YCo3 in R-3m by r²SCAN => largest atomic moment 1.87 μB, magnetisation 0.80 T, size of the spin polarisation at Fermi level 51 %, lead of parallel spins over the best other order 62 meV per magnetic atom; vs experimental value: ordered moment = 0.55 μB (single crystal, for Co, polarised neutron diffraction), saturation moment per atom = 0.3125 μB (polycrystal, 4.2 K, magnetisation isotherms to 10 T)
ThRh3Si2 in P6/mmm by r²SCAN+rVV10 => largest atomic moment 0.09 μB, magnetisation 0.03 T, size of the spin polarisation at Fermi level 15 %, lead of parallel spins over the best other order 12.4 meV per magnetic atom
Bi2Mn12O25 in I4/m by r²SCAN+U (remark: the magnetic order is undecided) => largest atomic moment 3.20 μB, magnetisation 1.10 T, size of the spin polarisation at Fermi level 100 %, lead of parallel spins over the best other order 3 meV per magnetic atom
Zr3Be4 in Immm by r²SCAN (remark: the magnetic order is undecided) => largest atomic moment 0.23 μB, magnetisation 0.14 T, size of the spin polarisation at Fermi level 3 %, lead of parallel spins over the best other order 4 meV per magnetic atom
Ca18CrS19 in P-1 by r²SCAN (remark: the magnetic order is undecided) => largest atomic moment 3.59 μB, magnetisation 0.05 T, lead of parallel spins over the best other order 0.0 meV per magnetic atom
Gd4Ir3Pd in Im-3m by r²SCAN => largest atomic moment 7.09 μB, magnetisation 1.96 T, size of the spin polarisation at Fermi level 9 %, lead of parallel spins over the best other order 24 meV per magnetic atom
Ca26AgS27 in I4/mmm by r²SCAN (remark: the magnetic order is undecided) => largest atomic moment 0.25 μB, magnetisation 0.01 T
beta-CoAl by r²SCAN => largest atomic moment 0.59 μB, magnetisation 0.00 T, size of the spin polarisation at Fermi level 0.0 %, lead of parallel spins over the best other order -21 meV per magnetic atom
Lu3Pt in Pnma by r²SCAN (remark: the magnetic order is undecided) => largest atomic moment 0.03 μB, magnetisation 0.03 T, size of the spin polarisation at Fermi level 8 %, lead of parallel spins over the best other order 2 meV per magnetic atom
FeBe4Al in F-43m by r²SCAN => largest atomic moment 1.81 μB, magnetisation 0.00 T, size of the spin polarisation at Fermi level 0.0 %, lead of parallel spins over the best other order -121 meV per magnetic atom
K2Co2O3 in C2 by r²SCAN+U => largest atomic moment 2.34 μB, magnetisation 0.00 T, lead of parallel spins over the best other order -107.6 meV per magnetic atom
U2RhHg2 in I4/mmm by r²SCAN => largest atomic moment 2.48 μB, magnetisation 0.00 T, size of the spin polarisation at Fermi level 0.0 %, lead of parallel spins over the best other order -14 meV per magnetic atom
NpAsSe in P21/m by r²SCAN => largest atomic moment 3.68 μB, magnetisation 0.00 T, size of the spin polarisation at Fermi level 0.0 %
GdGaAl in P-6m2 by r²SCAN => largest atomic moment 7.20 μB, magnetisation 0.00 T, size of the spin polarisation at Fermi level 0.0 %, lead of parallel spins over the best other order -13 meV per magnetic atom
Sc2Co3Si5 in P4/mnc by r²SCAN (remark: the magnetic order is undecided) => largest atomic moment 0.40 μB, magnetisation 0.00 T, size of the spin polarisation at Fermi level 0.0 %, lead of parallel spins over the best other order -2 meV per magnetic atom